DFT results

According to PBEsol, AuCa3 (Pnma) has a volume of 31.5 Å³/atom. Measurements on AuCa3 (Pnma) find a volume of 33.03 Å³/atom (diffraction). At the optB88-vdW level, ZrHf2S4Se2 (Cm) shows a volume of 23.6 Å³/atom. At the PET-OMat-S (machine-learned potential) level, NiPtCoFe (R3m) shows a volume of 12.6 Å³/atom. At the MACE-MPA-0 (machine-learned potential) level, Y2In2Sc4AlGa3N12 (C2) shows a volume of 11.7 Å³/atom. At the PBEsol level, GaInCu2O4 (P-3m1) shows a volume of 12.2 Å³/atom. At the PBE level, PdCoFe (I4mm) shows a volume of 13.0 Å³/atom. At the SevenNet-l3i5 (machine-learned potential) level, thortveitite (scandium disilicate) shows a volume of 11.8 Å³/atom. As measured, it has a volume of 11.47 Å³/atom (diffraction). According to PBEsol, SbVO4 (P4/nbm) has a volume of 11.6 Å³/atom. According to revTPSS, NaRbS3 (Cmc2_1) has a volume of 28.6 Å³/atom. According to PBEsol, Cd5STe4 (R3m) has a volume of 32.3 Å³/atom. At the PET-MAD-S 1.6 (machine-learned potential) level, Cs2SnF6 (cesium hexafluorostannate) (P-3m1) shows a volume of 19.1 Å³/atom. According to LAK, AlGaIn4As6 (Cm) has a volume of 27.8 Å³/atom. At the PBE level, MoW2Si4Ge2 (C2) shows a volume of 14.2 Å³/atom. At the rigid-ion Morse (force field) level, bridgmanite (magnesium metasilicate) (Pnma) shows a volume of 8.7 Å³/atom. Experiment gives it a volume of 8.13 Å³/atom (diffraction). At the PBEsol level, Mg2H4MoWO10 (P1) shows a volume of 11.8 Å³/atom. According to PBE, vacancy-ordered double perovskite cesium platinum iodide has a volume of 46.1 Å³/atom. When it is measured, the volume is 38.59 Å³/atom (diffraction). At the PBE level, Al5Co2Rh3 (C2/m) shows a volume of 12.8 Å³/atom. At the LDA level, titanium dioxide(B) shows a volume of 11.6 Å³/atom. Experimentally, TiO2 (P42/mnm) has a volume of 10.41 Å³/atom (diffraction). According to r²SCAN, VTiSi4 (Amm2) has a volume of 13.5 Å³/atom. According to GFN1-xTB (tight binding), Si6Sn5Ge (P31m) has a volume of 26.3 Å³/atom. At the PBEsol level, Al3In5As2Sb6 (Pm) shows a volume of 30.7 Å³/atom. At the EAM (force field) level, Ni4PtFe5 (Pmmm) shows a volume of 11.5 Å³/atom. According to RPBE, Pd6BiSb3Se4 (Cm) has a volume of 22.5 Å³/atom. At the MACE-MPA-0 (machine-learned potential) level, NiCr3Sb4 (P-3m1) shows a volume of 20.2 Å³/atom. According to PBEsol, 2H-SiC (P63mc) has a volume of 10.3 Å³/atom. As measured, SiC (P63mc) has a volume of 10.34 Å³/atom (diffraction). At the PBE level, TiCaO2Te (P3m1) shows a volume of 16.8 Å³/atom. According to PBE+D3(BJ), SbBr3 (C2/m) has a volume of 33.9 Å³/atom. As measured, SbBr3 (P212121) has a volume of 34.39 Å³/atom (diffraction). According to PBEsol, Sn2Si3C2Ge3 (R3m) has a volume of 19.0 Å³/atom. According to MACE-MPA-0 (machine-learned potential), B20 manganese monosilicide has a volume of 11.8 Å³/atom. When it is measured, the volume is 11.84 Å³/atom (diffraction). At the PBEsol level, Ta4SnCa3O14 (R-3m) shows a volume of 13.0 Å³/atom. According to MACE-MPA-0 (machine-learned potential), Al2NP (Pmn2_1) has a volume of 14.8 Å³/atom. According to r²SCAN, Si3Ge5 (P-43m) has a volume of 21.8 Å³/atom.